{"compound": "thallium lead iodide", "space_group": "No. 221", "method": "PBEsol0", "theoretical lowest direct bandgap [eV]": 2.494, "measured": "TlPbI3 (Cmcm): band gap = 2.17 eV (single crystal, UV-vis-IR absorption spectroscopy)"}
{"compound": "alpha-cesium lead bromide", "system": "sheared by +3.6% between the [001] and [110] axes", "method": "PBE", "theoretical lowest direct bandgap [eV]": 1.678}
{"compound": "ε-indium monoselenide", "space_group": "No. 187", "method": "LDA", "theoretical lowest direct bandgap [eV]": 0.189, "measured": "band gap = 1.31 eV (4 K, near-band-edge photoluminescence peak)"}
{"compound": "Mg3SSeTe", "space_group": "No. 156", "method": "r²SCAN", "theoretical lowest direct bandgap [eV]": 2.114}
{"compound": "HfZrTi2O8", "space_group": "No. 35", "system": "uniaxial strain ε = -0.5% along [100]", "method": "HSE06", "theoretical lowest direct bandgap [eV]": 4.026}
{"compound": "cubic rubidium calcium chloride", "method": "HSE06", "theoretical lowest direct bandgap [eV]": 6.840}
{"compound": "Cd3S2Se", "space_group": "No. 157", "method": "r²SCAN", "theoretical lowest direct bandgap [eV]": 1.425}
{"compound": "2H-copper scandium oxide", "space_group": "No. 194", "method": "HSEsol", "theoretical lowest direct bandgap [eV]": 3.805, "measured": "CuScO2 (3-layer polytype, R-3m): optical gap = 3.88 eV (powder, UV-vis absorption spectra)"}
{"compound": "rock-salt sodium bromide", "space_group": "No. 225", "system": "-2.4% (001) biaxial strain", "method": "GW (G0W0 from PBE)", "theoretical lowest direct bandgap [eV]": 6.847, "measured": "unstrained NaBr (rock-salt, Fm-3m): band gap = 7.5 eV (approximate)"}
{"compound": "GaAl3B4N8", "space_group": "Pmm2", "method": "PBE+D3(BJ)", "theoretical lowest direct bandgap [eV]": 2.240}
{"compound": "HfTi2GeO8", "space_group": "Pmmm", "method": "PBEsol", "theoretical lowest direct bandgap [eV]": 1.270}
{"compound": "Ru4Ge3C", "space_group": "No. 146", "method": "r²SCAN", "remark": "doubtful: the gap is so narrow that the bands may be crossed or inverted", "theoretical lowest direct bandgap [eV]": 0.196}
{"compound": "SnPbSi2O8", "space_group": "No. 6", "system": "in the unit cell of SnGeSi2O8", "method": "vdW-DF-cx", "theoretical lowest direct bandgap [eV]": 1.660}
{"compound": "Cd2ZnTe3", "space_group": "I-4m2", "system": "at 3 GPa", "method": "PBEsol", "theoretical lowest direct bandgap [eV]": 0.953}
{"compound": "indium sulfide", "space_group": "No. 9", "method": "HSE06@PBE", "theoretical lowest direct bandgap [eV]": 2.522, "measured": "In2S3 (β, I41/amd): smallest direct gap = 2.03 eV (300 K, optical)"}
{"compound": "MgZn6O7", "space_group": "No. 12", "system": "uniaxial strain ε = +2.4% along [010]", "method": "r²SCAN", "theoretical lowest direct bandgap [eV]": 1.920}
{"compound": "Hf2ZrTiO8", "space_group": "No. 6", "system": "+3% (001) biaxial strain", "method": "optB86b-vdW", "theoretical lowest direct bandgap [eV]": 2.998}
{"compound": "RuSbAs", "space_group": "Pmn21", "method": "mBJ", "theoretical lowest direct bandgap [eV]": 0.594}
{"compound": "Y2TaNbO8", "space_group": "P2", "method": "PBE", "theoretical lowest direct bandgap [eV]": 3.830}
{"compound": "Al4PSb2As", "space_group": "Pmm2", "method": "PBE", "theoretical lowest direct bandgap [eV]": 0.657}
{"compound": "BaB2SnO6", "space_group": "No. 148", "system": "in the unit cell of SrB2SnO6", "method": "HSE06@PBE", "theoretical lowest direct bandgap [eV]": 6.505}
{"compound": "In4O4SeS", "space_group": "No. 187", "system": "+1% (0001) biaxial strain", "method": "PBE0", "theoretical lowest direct bandgap [eV]": 0.753}
{"compound": "SnGe3O8", "space_group": "No. 3", "system": "uniaxial strain ε = +2% along [001]", "method": "HSE06@PBE", "theoretical lowest direct bandgap [eV]": 3.176}
{"compound": "ZrO2", "space_group": "P42/nmc", "system": "-1.2% uniaxial strain along [001]", "method": "GW (G0W0 from PBE)", "theoretical lowest direct bandgap [eV]": 5.493, "measured": "ZrO2 (tetragonal, P42/nmc): smallest direct gap = 5.87 eV (film, nanostructure, 5 nm layers in Al2O3 nanolaminate, Al2O3 absorption subtracted, optical transmission and reflection)"}
{"compound": "zinc telluride", "method": "PBE+U", "theoretical lowest direct bandgap [eV]": 1.424, "measured": "band gap = 2.26 eV (298 K)"}
{"compound": "lanthanum oxide", "space_group": "No. 191", "system": "initialized in the P-62m phase", "method": "PBEsol", "theoretical lowest direct bandgap [eV]": 1.998, "measured": "La2O3 (C-form, Ia-3): optical gap = 5.6 eV (film, onset of strong absorption, UV absorption edge)"}
{"compound": "InGaAl4P6", "space_group": "C222", "system": "-1.5% uniaxial strain along [010]", "method": "PBEsol", "theoretical lowest direct bandgap [eV]": 1.536}
{"compound": "ScInN2", "space_group": "No. 166", "method": "WC", "theoretical lowest direct bandgap [eV]": 2.258}
{"compound": "SiGeO4", "space_group": "No. 30", "method": "HSE06", "theoretical lowest direct bandgap [eV]": 5.415}
{"compound": "W3MoS5Se3", "space_group": "No. 156", "method": "HSE06", "theoretical lowest direct bandgap [eV]": 1.621}
{"compound": "CdHgZr2S6", "space_group": "No. 155", "system": "-0.8% (0001) biaxial strain", "method": "PBE0@PBE", "theoretical lowest direct bandgap [eV]": 3.014}
{"compound": "Sn3N4", "space_group": "I-43d", "method": "HSE06@PBE", "theoretical lowest direct bandgap [eV]": 0.622, "measured": "Sn3N4 (γ, spinel, Fd-3m): band gap = 1.6 eV (direct, approximate)"}